First-principles data

| compound | space group | case | theory | result | measured |
|---|---|---|---|---|---|
| Ni4GeSi3 | Pm | at 8 GPa | DFT-PBE | a-axis lattice constant 5.182 Å; unit-cell parameter b 3.328 Å; c-axis length 5.583 Å; crystal density 6.754 g/cm³; mean nearest-neighbour distance 2.278 Å; minimum first-shell coordination distance d_min of Si 2.258 Å | - |
| PdAu | R-3m | - | DFT-PBEsol | a-axis lattice constant 2.820 Å; c-axis length 13.71 Å; crystal density 16.00 g/cm³; mean nearest-neighbour distance 2.806 Å; minimum first-shell coordination distance d_min of Pd 2.806 Å; maximum first-shell Pd–neighbour separation r_max 2.820 Å | - |
| monoclinic ZrO₂ | P2₁/c | +1.6% (010) biaxial strain | DFT-PBEsol | a-axis lattice constant 5.210 Å; unit-cell parameter b 5.139 Å; c-axis length 5.380 Å; crystal density 5.762 g/cm³; mean nearest-neighbour distance 2.079 Å; minimum first-shell coordination distance d_min of Zr 2.041 Å | ZrO2 (P21/c): a = 5.147, b = 5.205, c = 5.319 Å (powder XRD, on the paper's own axes); unstrained ZrO2 (α, monoclinic, P21/c): density 5.68 g/cm³ (293 K) |
| ZnCdW2O8 | P2 | -1.6% uniaxial strain along [100] | DFT-r2SCAN | a-axis lattice constant 4.777 Å; unit-cell parameter b 5.894 Å; c-axis length 5.038 Å; crystal density 7.884 g/cm³; mean nearest-neighbour distance 1.891 Å; minimum first-shell coordination distance d_min of W 1.791 Å | - |
| Y₂HfTiO₇ | Cm | -2% (010) biaxial strain | DFT-PBE | a-axis lattice constant 6.684 Å; unit-cell parameter b 9.776 Å; c-axis length 5.338 Å; crystal density 5.000 g/cm³; mean nearest-neighbour distance 1.953 Å; minimum first-shell coordination distance d_min of Ti 1.790 Å | - |
| Mo6CoIr | Pm-3 | +1.5% biaxial strain in the (111) plane | DFT-PBE | a-axis lattice constant 4.968 Å; crystal density 11.21 g/cm³; mean nearest-neighbour distance 2.525 Å; minimum first-shell coordination distance d_min of Ir 2.769 Å; maximum first-shell Ir–neighbour separation r_max 2.802 Å; perpendicular strain ε⊥ along the (111) normal -1.596 % | - |
| PtPd₂NiSi₄ | Pm | -2% (010) biaxial strain | DFT-PBEsol | a-axis lattice constant 5.331 Å; unit-cell parameter b 3.559 Å; c-axis length 5.817 Å; crystal density 8.710 g/cm³; mean nearest-neighbour distance 2.364 Å; minimum first-shell coordination distance d_min of Ni 2.336 Å | - |
| ScB₇N₈ | Cm | - | PBE+D3(BJ) | a-axis lattice constant 14.66 Å; unit-cell parameter b 2.569 Å; c-axis length 8.657 Å; crystal density 2.566 g/cm³; mean nearest-neighbour distance 1.478 Å; angle between the a and c axes of the conventional cell 112.5 degrees | - |
| ZnHgI₄ | P-4m2 | -1.2% (001) biaxial strain | PBE+D3(BJ) | a-axis lattice constant 4.207 Å; c-axis length 12.69 Å; crystal density 5.720 g/cm³; mean nearest-neighbour distance 2.732 Å; minimum first-shell coordination distance d_min of Zn 2.641 Å; maximum first-shell Zn–neighbour separation r_max 2.641 Å | - |
| K2HI | P4/mmm | at 1 GPa | DFT-PBEsol | a-axis lattice constant 3.850 Å; c-axis length 7.647 Å; crystal density 3.020 g/cm³; mean nearest-neighbour distance 3.262 Å; average nearest-neighbor distance at the 9-coordinate K site 3.332 Å | - |
| Fe₃Co₂O₅ | R-3m | - | DFT-PBEsol | a-axis lattice constant 3.062 Å; c-axis length 34.70 Å; crystal density 6.459 g/cm³; mean nearest-neighbour distance 2.104 Å; minimum first-shell coordination distance d_min of Co 2.095 Å; maximum first-shell Co–neighbour separation r_max 2.116 Å | - |
| Si7C3Ge4 | Imm2 | - | DFT-PBEsol | a-axis lattice constant 3.523 Å; unit-cell parameter b 3.531 Å; c-axis length 35.51 Å; crystal density 3.933 g/cm³; mean nearest-neighbour distance 2.134 Å; minimum first-shell coordination distance d_min of Ge 2.302 Å | - |
| Zr₂MnCoSe₂ | R3m | -1% (0001) biaxial strain | DFT-PBE | a-axis lattice constant 4.119 Å; c-axis length 20.40 Å; crystal density 7.550 g/cm³; mean nearest-neighbour distance 2.511 Å; minimum first-shell coordination distance d_min of Zr 2.489 Å; maximum first-shell Zr–neighbour separation r_max 2.894 Å | - |
| FeNiS₄ | P2/m | - | DFT (LDA) | a-axis lattice constant 4.445 Å; unit-cell parameter b 3.387 Å; c-axis length 5.362 Å; crystal density 4.994 g/cm³; mean nearest-neighbour distance 2.184 Å; angle between the a and c axes of the conventional cell 91.33 degrees | - |
| WMoS₃Se | P3m1 | uniaxially strained by +3% along [1-100] | PBE+D3(BJ) | a-axis lattice constant 3.249 Å; c-axis length 24.44 Å; crystal density 6.885 g/cm³; mean nearest-neighbour distance 2.426 Å; minimum first-shell coordination distance d_min of W 2.406 Å; maximum first-shell W–neighbour separation r_max 2.548 Å | - |
| MoSTe | R3m | under an applied pressure of 2 GPa | PBE+D3(BJ) | a-axis lattice constant 3.303 Å; c-axis length 18.57 Å; crystal density 7.259 g/cm³; mean nearest-neighbour distance 2.507 Å | - |